Simulation summary

The (110) facet of InCu3O2 [Cmce] (9.2 Å slab) was studied in DFT-HSE06, where its ionization potential (IP) equals 4.92 eV.
Within DFT-r2SCAN, the (11-20) facet of YGaN2 [P3m1] (7.0 Å slab) is found to have an ionization potential (IP) of 3.75 eV.
The (11-20) facet of ScAgTe2 [P-3m1] (10.4 Å slab) was studied in SOGGA, where its ionization potential (IP) equals 5.07 eV.
Within HSE03+SOC, the (100) surface of ScTaCo2Bi2 [Pmn21] (8.6 Å film) is found to have an ionization potential (IP) of 4.23 eV.
The (001) facet of LiO [Pnma] (12.3 Å slab) was studied in r2SCAN+rVV10, where its ionization potential (IP) equals 4.15 eV.
A two-dimensional (2D) nanosheet of ordered Sr0.5Ca0.5I2 [P2/m] (2-layer) was studied in r2SCAN+D3(BJ), where its ionization potential (IP) equals 7.02 eV.
Within DFT-r2SCAN, a scandium substitutional on yttrium (ScY) in a sheet of Y2CI2 (1/14 substitution) is found to have an ionization potential (IP) of 5.36 eV.
The (110) facet of B4CO4 [I-4] (12.1 Å slab) was studied in MVS, where its ionization potential (IP) equals 7.35 eV.
Within DFT-r2SCAN, a slab model of the (100) surface of ordered Hg0.5Zn0.5Se (film thickness ca. 11 Å, Miller–Bravais indices {10-10} in the hexagonal parent, Te substitution at the outermost Se positions) is found to have an ionization potential (IP) of 5.03 eV.
Within DFT-r2SCAN, the (110) facet of ordered Sr0.75Ca0.25S [P4/mmm] (5.9 Å slab) is found to have an ionization potential (IP) of 4.80 eV.
The (110) surface of SrGeN2 [I-42d] (8.0 Å film) was studied in DFT-r2SCAN, where its ionization potential (IP) equals 4.18 eV.
Within DFT (LDA), the (11-20) facet of Al2BP2As [P3m1] (9.2 Å slab) is found to have an ionization potential (IP) of 5.34 eV.
The (11-20) facet of Cd2Zn3S2Se3 [R3m] (6.0 Å slab) was studied in DFT (LDA), where its ionization potential (IP) equals 5.87 eV.
A slab model of the (100) surface of MgBiS2Br (≈13-Å-thick layer with the outermost Bi substituted by La, indices in the ordered crystal's lattice basis) was studied in HISS, where its ionization potential (IP) equals 4.26 eV.
The (100) surface of BeZn3Se4 [I-42m] (13.8 Å film) was studied in DFT-PBEsol, where its ionization potential (IP) equals 5.98 eV.
The (010) surface of Cr2O3 [Immm] (7.7 Å film) was studied in TPSS (remark: not the ground state), where its ionization potential (IP) equals 4.20 eV.
The (11-20) facet of La2LuScO6 [P-6m2] (5.6 Å slab) was studied in DFT-HSE06, where its ionization potential (IP) equals 5.14 eV.
Within DFT-r2SCAN, the (010) facet of γ-CsPbI3 (9.5 Å slab) is found to have an ionization potential (IP) of 5.94 eV. Experimentally, CsPbI3 (orthorhombic perovskite, Pnma) has an ionisation energy of 6.25 eV (film, UPS with fitted band onset).
Within DFT-PBEsol, the (11-20) facet of ordered CdS0.4Se0.6 [R3m] (4.2 Å slab) is found to have an ionization potential (IP) of 5.81 eV.
The (110) facet of AcOH [F-43m] (6.2 Å slab) was studied in DFT-HSE06, where its ionization potential (IP) equals 4.66 eV.
Within DFT (LDA), the (100) facet of Sc2Se2Te [Immm] (7.8 Å slab) is found to have an ionization potential (IP) of 5.14 eV.
Within DFT (LDA), a slab model of the (100) surface of CaAl2Te4 (≈12-Å-thick layer with the outermost Te substituted by Se, indices in the ordered crystal's lattice basis) is found to have an ionization potential (IP) of 5.85 eV.
Ti substituting for Sc in a sheet of ScPS4 (1 in 6) was studied in r2SCAN+rVV10, where its ionization potential (IP) equals 5.55 eV.
Within optB88-vdW, a two-dimensional (2D) nanosheet of ordered MoSe1.5Te0.5 [C2/m] (1L) (remark: doubtful) is found to have an ionization potential (IP) of 5.52 eV.